With PBE0, we obtain for 4H-I2Pb (P63mc, no. 186) a calculated VBM–CBM gap of 3.52 eV. Experiment gives I2Pb (P63mc) a band gap of 2.54 eV (nanostructure, 6 nm, 4 K, band-edge exciton photoluminescence peak wavelength). Calculations on ZrO2 (P42/nmc) (-1.2% uniaxial strain along [001]) with GW (G₀W₀@PBE) yield a calculated VBM–CBM gap of 5.38 eV. Measurements on unstrained ZrO2 (tetragonal, P42/nmc) find a band gap of 5.8 eV.